First-principles data

Q: What does DFT-r2SCAN give for famatinite Cu3SbS4 (I-42m) (+1% uniaxial strain along [100]) (remark: without LO-TO splitting)?
A: The top optical phonon is 315 cm-1.
Measurements on Cu3SbS4 (I-42m) find a highest zone-centre phonon of 344 cm⁻¹ (film, Raman).

Q: What does DFT-r2SCAN give for Mn₃Pb (P6₃/mmc) (remark: doubtful)?
A: The volume is 18.2 Å³/atom.

Task: estimate the r2SCAN+SOC result for Au₄In₂SnBi₃Sb₂ (I4̄2m).
Answer: volume 26.7 Å³/atom

Q: What does PET-OMat-S (machine-learned potential) give for SrRuNiSi₂ (I4̄m2)?
A: The energy of formation is -0.61 eV/atom.

Q: What does PET-MAD-S 1.6+D3(BJ) (machine-learned potential) give for As₄Se₄Br₃Cl (Cm) (remark: without LO-TO splitting)?
A: The top optical phonon is 271 cm-1.

Task: estimate the DFT-PBEsol result for CoGaS (Pmn2₁) (constrained to the IrGaS lattice).
Answer: lowest optical phonon at the zone centre (negative if imaginary) 65.51 cm⁻¹

Q: What does DFT-PBEsol give for Li2Zn (Cmcm) (remark: without LO-TO splitting)?
A: The top optical phonon is 423 cm-1.

Q: What does PET-OMat-S (machine-learned potential) give for WAu₄ (R3̄m) (remark: without LO-TO splitting)?
A: The top optical phonon is 163 cm-1.

Q: What does TPSS give for AcAg₂BS₄ (I222) (-1.2% [100] uniaxial strain)?
A: The theoretical smallest direct gap is 0.722 eV.

Task: estimate the optB88-vdW+U result for nickel gallium sulfide (C2/m) (-4.5% uniaxial deformation along [010], cell otherwise fixed).
Answer: net moment 0.00 μB/atom

Task: estimate the HISS result for Al2In2N2PAs (Pmm2).
Answer: density of states within about 0.4 eV of the Fermi level 0.058 states/eV per atom and highest zone-centre vibration of the computed cell 585.9 cm⁻¹

Task: estimate the vdW-DF-C09 result for Zn4S2SeTe (I-42m).
Answer: hole mass (harmonic mean over directions) 0.273 m_e

Q: What does DFT-r2SCAN give for LiAuAl2S4 (I-4)?
A: The hole mass (harmonic mean over directions) is 1.506 m_e.

Task: estimate the DFT-PBEsol result for Ag2SrCdCl6 (R3) (remark: doubtful).
Answer: hole mass (harmonic mean over directions) 1.562 m_e

Task: estimate the HISS+SOC result for TaMoNb4W6 (I4/mmm).
Answer: volume 16.4 Å³/atom

Q: What does DFT-PBEsol give for Zr₂Co (I4/mcm)?
A: The volume is 17.6 Å³/atom.
Experiment gives it a volume of 18.62 Å³/atom (diffraction).